Computed values

crystal, space group, system, experiment, theory, result
Cr2MoVN4, "P3m1, trigonal", "P3m1-ordered, unlike-pair fraction 4%", -, DFT (PBEsol), density of states within about 0.4 eV of the Fermi level 0.551 states/eV per atom; energy relative to the P-6m2 order with 18% unlike pairs 9.727 meV/atom
α-N, "Pa-3, cubic", pressure: 2 GPa, -, HSE06+D3, volume 16.9 Å³ per atom
URhAl, "P-62m, hexagonal", -, volume = 18.79 Å³/atom (diffraction), r2SCAN meta-GGA, volume 18.7 Å³ per atom
RuAl3, P63/mmc, -, -, HSE06 hybrid DFT, computed band gap 0.00 eV
C2H8MgN2O4S2, "P2_1/c, monoclinic", pressure: 8 GPa, -, r²SCAN+D3(BJ), mean electron mass 1.13 electron masses
ScCrFe2C, "P4/mmm, tetragonal", -, -, PET-OMat-S (machine-learned potential), energy of formation -0.10 eV per atom
NaGaBi, "C2/m, monoclinic", -, -, DFT (PBEsol), energy of formation -0.16 eV per atom
In5AlAs4Sb2, "P3m1, trigonal", -, -, DFT (PBEsol), energy of formation -0.15 eV per atom